First-principles data

formula & symmetry & system & functional & remark & result & experiment \\
\hline
Ru2NiCuAl2 & P4mm & at 5 GPa & rev-vdW-DF2 & - & average DOS within approximately ±0.4 eV of the Fermi level 0.836 states/eV per atom & - \\
MnZn & #123 & - & r2SCAN & doubtful & V/N 14.4 Å³ per atom & MnZn (Pm-3m): volume 14.47 Å³/atom (diffraction) \\
rutile SnO2 & P42/mnm & +3% biaxial strain in the (100) plane & r²SCAN+rVV10 & - & hole eff. mass (directional harmonic avg.) 1.671 mₑ; strain energy E$_s$ 18.67 meV per atom; average in-plane normal stress (+ tensile, − compressive) 8.206 GPa & - \\
NbIr2Co & Amm2 & - & LDA & - & average DOS within approximately ±0.2 eV of the Fermi level 0.625 states/eV per atom & - \\
PbHfS3 & Pm-3m & - & PBEsol & doubtful & hole eff. mass (directional harmonic avg.) 0.742 mₑ & - \\
BiBr$_3$ & #14 & - & rev-vdW-DF2 & - & computed direct band gap 2.607 eV & - \\
NbFeAs & #189 & - & r2SCAN & not the ground state; doubtful: it relaxed to a cell whose proportions differ from the given one's by over 8% & formation energy -0.38 eV per atom & - \\
Ag3In2 & Fddd & - & r2SCAN & - & formation energy 0.02 eV per atom & - \\
Kr & #225 & - & r2SCAN & - & median optical transition energy 13.58 eV & - \\
RhAg$_2$Cu$_3$ & #156 & - & r2SCAN & - & average DOS within approximately ±0.2 eV of the Fermi level 0.599 states/eV per atom & - \\
BaLaTi$_2$O$_6$ & #123 & - & PBEsol & - & V/N 12.2 Å³ per atom & - \\
C$_7$Cl$_5$N & #7 & - & HSE06+D3 & - & volumetric mass density 1.786 g/cc; nearest-neighbor distance averaged over all atoms 1.458 Å; unit cell dimension a 3.970 Å; b-axis lattice constant 7.905 Å; cell parameter along the c axis 16.66 Å; angle β between the conventional lattice vectors a and c 101.6 degrees & - \\
GeCu$_2$O$_4$ & #15 & - & PBEsol & doubtful: it relaxed to a cell whose proportions differ from the given one's by over 8% & net magnetic moment μ 0.00 Bohr magnetons per atom & - \\
Rh$_3$Te$_2$ & #155 & - & mBEEF & - & V/N 19.5 Å³ per atom & Rh3Te2 (Cmcm): volume 17.70 Å³/atom (diffraction) \\
LaRu$_2$FeO$_6$ & #146 & under biaxial strain of -2.4% in the (0001) plane & r2SCAN & - & net magnetic moment μ 0.70 Bohr magnetons per atom & - \\
Rb$_4$PtAs$_2$ & #166 & P = 6 GPa & LDA & - & V/N 29.6 Å³ per atom & - \\
TiSn3SSe7 & P3m1 & +1.5% biaxial strain in the (0001) plane, other dimensions held & r²SCAN+D3(BJ) & - & strain energy E$_s$ 4.991 meV per atom; average in-plane normal stress (+ tensile, − compressive) 2.075 GPa & - \\
V$_2$W$_2$C$_3$ & #12 & keeping the V$_2$Cr$_2$C$_3$ lattice & r2SCAN & - & nearest-neighbor distance averaged over all atoms 1.938 Å; average of the 4 shortest interatomic distances from the W site 2.064 Å & - \\
K$_2$CdSn & #63 & - & SevenNet-0 (machine-learned potential) & - & V/N 38.6 Å³ per atom & - \\
VFeAu$_4$ & #65 & - & PBEsol & doubtful & average DOS within approximately ±0.4 eV of the Fermi level 0.835 states/eV per atom; Hill-averaged shear modulus G$_H$ 42.86 GPa; Young's modulus E in the Hill approximation 118.4 GPa; maximum zone-centre vibrational frequency of the computational cell 255.5 cm-1; maximum site-projected spin moment 2.734 μB; Poisson's ratio ν$_H$ in the Hill approximation 0.381 & - \\
C$_4$H$_{10}$Cl$_2$N$_{10}$Zn & #15 & under biaxial strain of +1.2% in the (001) plane & ωB97X & - & computed direct band gap 10.55 eV & - \\
Mg$_4$Ga$_2$N & #141 & - & PBEsol & - & average DOS within approximately ±0.4 eV of the Fermi level 0.161 states/eV per atom & - \\
Mn$_3$Sn$_2$ & #62 & under biaxial strain of -2.25% in the (001) plane & mTASK & - & net magnetic moment μ 2.09 Bohr magnetons per atom & - \\
Ba$_2$Au$_3$In$_4$Ga & #115 & under biaxial strain of -1.5% in the (100) plane & optB86b-vdW & - & computed E$_g$ 0.00 eV & - \\
SbS3 & Cmcm & - & rVV10 & - & computed E$_g$ 0.00 eV & - \\
MnO & #166 & under biaxial strain of -1.2% in the (0001) plane & MACE-MPA-0 (machine-learned potential) & doubtful & strain energy E$_s$ 3.351 meV per atom; average in-plane normal stress (+ tensile, − compressive) -3.853 GPa & - \\
CsInAs & #12 & - & MACE-MPA-0 (machine-learned potential) & - & frequency of the lowest Γ-point optical mode (negative values denote imaginary frequencies) 46.23 cm-1 & - \\
Y$_4$AsSb$_2$Se & #10 & - & HSE06 & - & average DOS within approximately ±0.2 eV of the Fermi level 0.221 states/eV per atom; Hill-averaged shear modulus G$_H$ 46.90 GPa; Young's modulus E in the Hill approximation 115.7 GPa; Poisson's ratio ν$_H$ in the Hill approximation 0.233; longitudinal sound velocity v$_l$ (polycrystalline) 4.807 km s⁻¹; v$_t$ (polycrystal) 2.836 km s⁻¹ & - \\
Sc$_4$ZrS & #15 & - & r2SCAN & - & average DOS within approximately ±0.4 eV of the Fermi level 0.959 states/eV per atom & - \\
Zr5VC6 & C2/m & -1.5% biaxial strain in the (001) plane & PBEsol & - & V/N 11.8 Å³ per atom & - \\
CSe$_2$ & #167 & P = 1 GPa & LDA & - & electron effective mass 1.11 mₑ & - \\
CoCu$_2$Al$_4$ & #166 & - & SevenNet-0 (machine-learned potential) & - & C$_{44}$ 43.11 GPa; Poisson's ratio ν$_H$ in the Hill approximation 0.360; longitudinal sound velocity v$_l$ (polycrystalline) 5.788 km s⁻¹; v$_t$ (polycrystal) 2.709 km s⁻¹; Debye temperature (elastic) 378.8 K & - \\